When Si4GeC3 [P-43m] is calculated with HISS+SOC, the theoretical band gap is 0.0 eV.
When HfSnO4 [#88] is calculated with GW (G0W0@r2SCAN), the theoretical band gap is 5.0 eV.
When TaIr [#62] is calculated with HISS, the theoretical band gap is 0.0 eV.
We ran GW (G0W0@PBEsol) on Sn2O3 [#12] (biaxially strained by -1% in the (001) plane) and found that its theoretical band gap is 2.2 eV.
We ran HSE06 on Ba2Ag2SO3 [#69] and found that its theoretical band gap is 0.0 eV.
When InAlPSb [#25] is calculated with evGW@r2SCAN, the theoretical band gap is 1.1 eV.
We ran HSE06 on SnO [#29] and found that its theoretical band gap is 2.3 eV. When SnO (P4/nmm) is measured, the band gap is 0.7 eV.
We ran HSE06 on α-MgH2 [#136] (at 3 GPa) and found that its theoretical band gap is 5.0 eV.
When CaHfPt2Sn [I-4m2] (on the lattice of CaTiPt2Sn) is calculated with HSE06, the theoretical band gap is 0.0 eV.
When Zn5S4Te [P3m1] (-1% uniaxial strain along [1-100]) is calculated with HSE12s, the theoretical band gap is 1.1 eV.
When SBr [Aea2] (at 4 GPa) is calculated with HISS+SOC, the theoretical band gap is 3.1 eV.
When Mg3S2Se [#71] is calculated with GW (G0W0@HSE06), the theoretical band gap is 3.9 eV.
When zircon-type ScAsO4 is calculated with MN15-L, the theoretical band gap is 5.3 eV.
When CsMgAs [#129] is calculated with HSE06, the theoretical band gap is 1.9 eV.
When PbGaAlO4 [#125] is calculated with B3LYP, the theoretical band gap is 4.1 eV.
We ran HSE06 on BaSrZrS4 [#11] (constrained to the BaSrTiS4 lattice) and found that its theoretical band gap is 3.2 eV.
When Sn3Si2Ge [#8] is calculated with HISS, the theoretical band gap is 1.0 eV.
When CuAg4In3 [#187] is calculated with PBEsol, the theoretical band gap is 0.0 eV.
When KVOBr3Cl [#1] (biaxially strained by +1.5% in the (001) plane) is calculated with LDA, the theoretical band gap is 0.7 eV.
When SiSn [#186] is calculated with DD-RSH-CAM, the theoretical band gap is 0.9 eV.
We ran HSE06+D3 on InS [#166] (applied [11-20]–[0001] shear of +1.5%) and found that its theoretical band gap is 1.7 eV. In experiments on unstrained InS (β, orthorhombic, Pnnm), the band gap is 2.07 eV (indirect).
We ran r2SCAN0 on InGaN2 [#122] (biaxially strained by +1% in the (001) plane) and found that its theoretical band gap is 2.3 eV. In experiments on In0.5Ga0.5N (alloy, wurtzite, P63mc), the band gap is 1.75 eV (film, 295 K, optical absorption).
We ran AM05 on Al3PSb2 [#119] (biaxially strained by -1% in the (110) plane) and found that its theoretical band gap is 0.8 eV.
When 2H-Si (applied [1-100]–[0001] shear of +4.5%) is calculated with HSE06, the theoretical band gap is 0.9 eV. As measured, unstrained Si (4-layer polytype, P63/mmc) has a band gap of 1.2 eV (optical transmission).
When NaAg2BiBrCl5 [#1] is calculated with DD-r2SCANH, the theoretical band gap is 5.1 eV.
We ran HSE06 on Ir4PdAuZn6 [#139] (+1% [001] uniaxial strain) and found that its theoretical band gap is 0.0 eV.
We ran evGW0@PBEsol on Ca2TaNO3 [#63] and found that its theoretical band gap is 2.2 eV.
We ran HSE06 on Cu2ScAlO4 [#166] (superlattice, 1/1 stacking) and found that its theoretical band gap is 3.4 eV.
When GaBN2 [#8] is calculated with HSE06, the theoretical band gap is 4.9 eV.
We ran r2SCAN+rVV10 on BSe [P-3m1] (on the lattice of BS) and found that its theoretical band gap is 2.1 eV.
We ran r²SCAN on NaTlSe2 [#166] and found that its theoretical band gap is 0.4 eV.
When AgHg2TlSe2S2 [#8] is calculated with HISS, the theoretical band gap is 0.4 eV.